Computed values

CoPd2Ni2 (R3m, #160)
functional: PET-OMat-S (machine-learned potential)
mean atomic volume: 12.8 A^3/atom

InGaSbAs (R3m, #160)
functional: PET-OMAD-S (machine-learned potential)
mean atomic volume: 28.4 A^3/atom

Ni4SiGe3 (Pm)
functional: GGA-PBE
density of electronic states g(E) within roughly 0.4 eV on either side of the Fermi level: 0.323 states/eV per atom

YNiCo (Imma, #74)
functional: RPBE
density of electronic states g(E) within roughly 0.4 eV on either side of the Fermi level: 0.938 states/eV per atom
spin polarization near the Fermi level: -35.39 %
maximum site-projected spin moment: 0.919 μB

MoS2, sheet, two layers, parallel, S over a hollow
functional: PET-OMAD-S+D3(BJ) (machine-learned potential)
binding energy per unit area between the two layers: 0.857 J/m2

NiPd (P4/mmm, #123), 3:3 superlattice
functional: MACE-MPA-0 (machine-learned potential)
mean atomic volume: 13.3 A^3/atom

YNbO4 (P21, #4)
functional: GGA-PBE
mean atomic volume: 12.2 A^3/atom
expt.: YNbO4 (C2/c): volume 12.22 Å³/atom (diffraction)

CaMg2Sb2 (P-3m1, #164)
functional: GGA-PBE
calculated electronic band gap: 0.82 eV